* TaTi4WRu6 in Imm2: PET-OMat-S (machine-learned potential) atomic volume 14.9 Å³ per atom
* orthorhombic BiCaKO5Sr in Imm2: MACE-MPA-0 (machine-learned potential) atomic volume 17.0 Å³ per atom
* monoclinic ordered CaAl0.5Ga0.5AsO in Cm: r2SCAN meta-GGA atomic volume 18.7 Å³ per atom
* monoclinic ordered In0.25Ga0.75VO4 in C2: HSE06 hybrid DFT atomic volume 9.9 Å³ per atom
* orthorhombic Pb6S2SeTe3 in Pmmm: PET-OMat-S (machine-learned potential) atomic volume 31.8 Å³ per atom
* orthorhombic AlCoCuNi in Pmmm: DFT (PBEsol) atomic volume 11.1 Å³ per atom
* orthorhombic Ag3CoNi4 in Cmmm: DFT (PBEsol) atomic volume 12.7 Å³ per atom
* monoclinic Bi2Mg2Sr in C2/m: DFT (PBEsol) atomic volume 30.9 Å³ per atom
* tetragonal As3Ba2La4N2 in I4/mmm: r2SCAN meta-GGA atomic volume 28.4 Å³ per atom
* trigonal Pt7Zn2 in P-31m: PET-OMAD-S (machine-learned potential) atomic volume 14.6 Å³ per atom
* orthorhombic Ca2MgTe3 in Immm: SevenNet-0 (machine-learned potential) atomic volume 30.9 Å³ per atom
* rhombohedral ordered Cs0.75K0.25HfTe2 in R3m: PET-OMat-S (machine-learned potential) atomic volume 34.1 Å³ per atom
* tetragonal GaPd3Sr in P4/nmm: MACE-MPA-0 (machine-learned potential) atomic volume 20.4 Å³ per atom
* orthorhombic IrLa3 in Pnma: r2SCAN+D3(BJ) atomic volume 30.6 Å³ per atom
* monoclinic Br2NbSe2 in C2/m: r2SCAN+D3(BJ) atomic volume 25.7 Å³ per atom; vs lab value: volume 25.58 Å³/atom (293 K, diffraction)
* trigonal CdS2TeZn2 in P3m1: Stillinger-Weber (force field) atomic volume 24.4 Å³ per atom